First-principles data

WS2 [P63/mmc] / DFT (LDA) / theoretical smallest direct gap: 1.882 eV [experimental value: smallest direct gap = 1.97 eV (roughly, as the A exciton's energy, at an unstated temperature, by spectroscopic ellipsometry, on exfoliated multilayer flakes)]
o-hafnia [Pca21], (100)-oriented surface, 5.3 Å film / DFT-PBE / mean nearest-neighbor separation: 2.005 Å / film thickness (nucleus to nucleus): 4.559 Å / min. internuclear distance: 1.989 Å
In2AgSn [P4/mmm] / DFT-PBE / theoretical energy gap: 0.00 eV
MoGeSi [I4mm], neutral germanium vacancy, 27-atom cell / DFT (LDA) / N(E) within ~0.4 eV of E_F: 0.389 states/eV per atom
ordered Sn0.25Si0.25Ge0.5 [Pmm2], neutral silicon on the germanium site (next to 2 Ge and 2 Si), 32-atom cell / HSEsol / theoretical gap between the highest occupied and lowest unoccupied levels: 0.044 eV
Ti2CN [P4/mmm], (110)-oriented surface, 4.2 Å film / DFT (LDA) (remark: doubtful: it includes the strain energy of another functional's geometry) / surface energy γ: 2.00 J/m2
IrCo5 [Cmmm] / MACE-MPA-0 (machine-learned potential) / min. optical phonon freq. at Γ (imag. as negative): 122.9 cm-1
Sr2Pb2O3S [Fmm2], neutral oxygen vacancy (site 1 of 2), 32-atom cell, from the pure elements / vdW-DF-C09 / formation enthalpy: 3.66 eV